Calculated properties

At the LAK level, wurtzite AlN (space group P63mc) shows an average volume per atom of 10.5 Å³/atom. Experiment gives AlN (P63mc) a volume of 10.43 Å³/atom (diffraction).